Formula; Symmetry; Case; Functional; Remark; Calculated electronic band gap [eV]; experiment
Be1 S2 Se1 Zn2; P3m1; biaxial ε_∥ = -1.5%, (0001) plane; HSE06@PBE; -; 3.1; -
S2 Se1 Zn3; I-4m2; -; PBE0@PBE; -; 3.7; -
Cu2 Ni1 Ru1; I4/mmm; -; PBE; -; 0.0; -
SnSi3; P-4m2; +1.5% biaxial strain in the (001) plane; HSE06; -; 1.0; -
zinc-blende BeSe; F-43m; -; GW (G0W0 from PBE); -; 3.8; band gap = 4.2 eV
α-MgH2; -; under 5 GPa pressure; HSE06@PBE; -; 4.9; -
B3 BeTe; -; biaxial ε_∥ = -1.6%, (001) plane; PBEsol+D3; -; 1.6; unstrained BeTe (zinc blende, F-43m): band gap = 2.8 eV (300 K, indirect, optical reflection)
As2 B3 Bi1; P3m1; constrained to the B3As2Sb lattice; PBEsol; doubtful: the gap is so narrow that the bands may be crossed or inverted; 0.1; -
ordered Sn0.5Si0.5O2; I4_1/amd; -; PBEsol; -; 2.2; -
Li2 Mg1 O2; P-3m1; -; PBE+D3(BJ); -; 5.3; -
zincblende AlAs; F-43m; -; HSE06@PBE; -; 2.1; band gap = 2.16 eV (approximate)
zincblende GaP; F-43m; -; PBE+D3; -; 1.6; band gap = 2.3 eV (zincblende, 300 K)
B2 ZrRu; Pm-3m; +3% biaxial strain in the (001) plane; PBE; -; 0.0; -
Ag1 Sn2; Fm-3m; constrained to the PtSn2 lattice; r2SCAN; -; 0.0; -
C2 Lu1 Ni1; Amm2; constrained to the LaNiC2 lattice; PBEsol; -; 0.0; -
body-centered cubic Mo; -; under 10 GPa pressure; r2SCAN; -; 0.0; Mo (Im-3m) at ambient pressure: band gap = 0 eV (a metal, no gap)
β-Y2Si2O7; C2/m; -; SCAN; -; 5.4; -
La1 Li1 Si3; I4mm; -; PBE; -; 0.0; -
delafossite CuLaO2; R-3m; -; r2SCAN; -; 2.8; -
cubic KTaO3; -; biaxial ε_∥ = -2%, (001) plane; LAK; -; 2.9; KTaO3 (Pm-3m): band gap = 3.5 eV (n-type)
C3 Hf2 Ti1; P-3m1; -; vdW-DF-cx; -; 0.0; -
rocksalt CsCl; Fm-3m; -; r2SCAN; -; 5.5; CsCl (Pm-3m): band gap = 8.3 eV
Li2 N2 Zr1; P-3m1; +2% uniaxial deformation along [11-20]; GW (G0W0 from PBEsol); -; 2.6; -
Al3 As2 Sb1; I-4m2; -; vdW-DF-cx; -; 1.2; -